Simulation summary

r²SCAN+rVV10 predicts that Ge₂Bi₂Te₅ (Cm) ([100] axis strained uniaxially by +2.25%) has a computed bandgap of 0.31 eV.
LDA predicts that NiPtGeSi (Pmn2₁) (under biaxial strain of +2.4% in the (100) plane, other dimensions fixed) has a computed bandgap of 0.00 eV.
PBEsol predicts that In2GaAlS6 (P-6m2) has a computed bandgap of 0.34 eV.
r2SCAN predicts that TaTiHfN₃ (P-3m1) has a computed bandgap of 0.00 eV.
HSE06@PBE gives ordered SrHf₀.₅Zr₀.₅O₃ (I4/m) a computed bandgap of 5.65 eV.
PBE+D3(BJ) predicts that ordered SnS₁.₅Te₀.₅ (P3m1) (+2.4% (0001) biaxial strain) has a computed bandgap of 0.00 eV.
LDA predicts that a freestanding sheet of SnZrS₂Se₂ (under an in-plane biaxial strain of +2.4%) has a computed bandgap of 0.00 eV.
HSE06@PBE gives cubic caesium lead bromide (under +3.6% shear between [001] and [110]) a computed bandgap of 1.92 eV.
LDA gives PtCoRu₂Si₈ (R-3m) a computed bandgap of 0.00 eV.
HSE06@PBE gives CdSnO₂ (Pm) a computed bandgap of 0.77 eV.
GW (G₀W₀@PBE) predicts that In2AlSb3 (P3m1) (+1% uniaxial strain along [11-20]) (remark: doubtful: the step to a band edge, which was taken from another method's bands, may not hold here) has a computed bandgap of 0.90 eV.
HSE06@PBE predicts that AlAsS₂Se₂ (P-4) ([110] axis strained uniaxially by +2%) has a computed bandgap of 1.96 eV.
When Mo (Im-3m) is measured, the band gap is 0 eV (a metal, no gap). revTPSS predicts that hexagonal close-packed molybdenum has a computed bandgap of 0.00 eV.
r2SCAN gives Ti₂CO₂ (I-4m2) (lattice parameters set to Ge₂CO₂ values) a computed bandgap of 1.34 eV.
HSE06 gives lonsdaleite germanium a computed bandgap of 0.28 eV.
When CaTe (Fm-3m) is measured, the optical gap is 4.1 eV. GW (G₀W₀@PBE) gives rock-salt CaTe (Fm-3m) a computed bandgap of 2.97 eV.
PBEsol gives Zn₂CdP₂ (P-42m) a computed bandgap of 0.00 eV.
vdW-DF-cx predicts that Mo2S3Te (P3m1) has a computed bandgap of 0.00 eV.
PBEsol predicts that Ga₂YN₃ (Cm) (at p = 2.5 GPa) has a computed bandgap of 1.22 eV.
B3LYP gives Ti₃Ba₄O₁₀ (Cmce) (at p = 9 GPa) a computed bandgap of 3.63 eV.
HSEsol predicts that ZrHf₂SiO₈ (Cmmm) has a computed bandgap of 4.19 eV.
HSE06@PBE predicts that ordered In₀.₆₂₅Ga₀.₁₂₅Al₀.₂₅N (Cm) (-3.6% (001) biaxial strain) has a computed bandgap of 1.59 eV.
PBE predicts that HfZr₂C₃ (P-3m1) has a computed bandgap of 0.00 eV.
r2SCAN gives BiMg₂ (Fm-3m) a computed bandgap of 0.00 eV.
PBEsol predicts that InAgKCsCl₆ (P4₂/mmc) has a computed bandgap of 0.76 eV.
HSE06@PBE predicts that Li₆SbBi (R-3m) (+0.5% (0001) biaxial strain) has a computed bandgap of 0.96 eV.
TPSS predicts that diberyllium carbide (Be₂C) (Fm-3m) ([111] axis strained uniaxially by -0.75%) has a computed bandgap of 1.06 eV.
revPBE gives WTiO₄ (Cmmm) (+1.2% (001) biaxial strain) a computed bandgap of 0.00 eV.
As measured, unstrained WMoS4 (alloy, P63/mmc) has a band gap of 1.4 eV (photoluminescence at ambient conditions). LDA predicts that WMoS4 (P-6m2) (+4.5% biaxial strain in the (0001) plane) (remark: doubtful: the gap is so narrow that the bands may be crossed or inverted) has a computed bandgap of 0.13 eV.
LDA predicts that Ni₃PdSiGe₃ (Pm) ([100] axis strained uniaxially by +2.4%) has a computed bandgap of 0.00 eV.
r2SCAN predicts that ordered Ta₀.₅Nb₀.₅BiO₅ (Pm) (lattice parameters set to TaNbV₂O₁₀ values) has a computed bandgap of 1.04 eV.
PBEsol gives NiIrGe₂ (P2₁/m) a computed bandgap of 0.00 eV.